crystal, space group, system, experimental value, method, remark, result
Ca₄Al₃CoO₁₀, "C2, monoclinic", -, -, r²SCAN, -, maximum site-projected spin moment 1.738 μ_B; ΔH_mix relative to Ca₂Al₂O₅ (Ima2) and Ca₂Co₂O₅ (Ima2) 8.578 meV/atom
CoC₂N₂S₂, "C2/m, monoclinic", under 2 GPa pressure, "CoC2N2S2 (C2/m) at ambient pressure: ordered moment 3.018 μB (for Co, 1.5 K, powder neutron diffraction)", r2SCAN+rVV10, -, maximum site-projected spin moment 2.457 μ_B
VMoF₆, "R3̄, rhombohedral", "ε = +2.25% along [112̄0], all other strain components zero", -, GGA-PBEsol, -, "maximum site-projected spin moment 1.852 μ_B; E(ε) − E(0) 1.139 meV/atom; σ (uniaxial, tension positive) 1.173 GPa"
manganese metasilicate (MnSiO₃), "Pmma, orthorhombic", lattice parameters set to CuSiO₃ values, -, r2SCAN+rVV10, -, maximum site-projected spin moment 4.238 μ_B
FeAuF₆, "R3̄, rhombohedral", (101̄0) in-plane biaxial strain of +1.6%, -, HSE, -, maximum site-projected spin moment 4.188 μ_B; E(ε) − E(0) 1.459 meV/atom; mean in-plane stress (negative in compression) 1.042 GPa
VSe2, R3m, at 1 GPa, -, r²SCAN, -, maximum site-projected spin moment 1.063 μ_B
manganese telluride (MnTe), "I4̄m2, tetragonal", -, "MnTe (NiAs type, P63/mmc): ordered moment 5 μB (for Mn)", GGA-PBEsol, -, maximum site-projected spin moment 3.908 μ_B
Mn₂F₃I, "Cm, monoclinic", -, -, PBEsol+SOC, not the ground state, maximum site-projected spin moment 4.454 μ_B; maximum on-site orbital magnetic moment (absolute value) 0.004 μ_B
Sr₂CrTaO₆, "I4/m, tetragonal", -, -, Hartree-Fock, not the ground state, maximum site-projected spin moment 2.734 μ_B
nickel stannate (NiSnO₃), "R3̄, rhombohedral", uniaxial [112̄0] strain of -0.75%, -, GGA-PBEsol, -, "maximum site-projected spin moment 1.568 μ_B; E(ε) − E(0) 0.391 meV/atom; σ (uniaxial, tension positive) -1.506 GPa"
GeCu2O4, Fddd, "+2% biaxial strain in the (110) plane, other dimensions held", "unstrained GeCu2O4 (I41/amd): ordered moment 0.89 μB (for Cu, 2 K, neutron powder diffraction)", DFT-LDA, -, maximum site-projected spin moment 0.000 μ_B
MnPtF₆, "R3̄, rhombohedral", -, -, AM05, -, maximum site-projected spin moment 4.454 μ_B
RbCrF₆, "R3̄, rhombohedral", (0001) in-plane biaxial strain of -2.4%, -, HSEsol, -, maximum site-projected spin moment 0.885 μ_B; E(ε) − E(0) 1.767 meV/atom; mean in-plane stress (negative in compression) -0.857 GPa
Cs2PuCl6, P-3m1, "+2.4% biaxial strain in the (11-20) plane, other dimensions held", -, LDA+U, -, maximum site-projected spin moment 4.006 μ_B
Ba₂CrSbSO₅, "I4mm, tetragonal", -, -, LAK, -, maximum site-projected spin moment 2.841 μ_B
V₃GaO₈, "Cm, monoclinic", -, -, r2SCANh, -, maximum site-projected spin moment 0.784 μ_B
paramontroseite vanadium dioxide, -, shear strain of +3.6% between the [001] and [100] directions, -, HISS, -, maximum site-projected spin moment 0.874 μ_B; E(ε) − E(0) 2.179 meV/atom; stress in shear 1.834 GPa
YCrF6, Fm-3m, on the lattice of YTiF6, -, r²SCAN, -, maximum site-projected spin moment 2.574 μ_B
Mn2SnS4, Cmmm, -, -, PBEsol+SOC, -, maximum site-projected spin moment 4.154 μ_B; maximum on-site orbital magnetic moment (absolute value) 0.006 μ_B
MnZn₂CoSe₄, "P4̄2m, tetragonal", -, -, HSE, -, maximum site-projected spin moment 4.416 μ_B
Ba2RuInO6, Fm-3m, +1.5% biaxial strain in the (111) plane, -, r²SCAN, not the ground state, maximum site-projected spin moment 1.769 μ_B; E(ε) − E(0) 5.529 meV/atom; mean in-plane stress (negative in compression) 4.185 GPa
alpha-AuO₂F₆, -, -, -, r2SCAN+D3(BJ), -, maximum site-projected spin moment 0.342 μ_B
manganese gallium selenide (MnGa₂Se₄), "I4̄, tetragonal", "-3.6% (001) biaxial strain, out-of-plane dimension fixed", "unstrained MnGa2Se4 (I-4): ordered moment 4.8 μB (for Mn, neutron powder diffraction at 4.2 and 3 K)", v2-sregTM, -, maximum site-projected spin moment 4.261 μ_B
MnPd₂PtO₆, "Cmmm, orthorhombic", (001) in-plane biaxial strain of +0.75%, -, HSE, -, maximum site-projected spin moment 4.454 μ_B; E(ε) − E(0) 1.631 meV/atom; mean in-plane stress (negative in compression) 3.109 GPa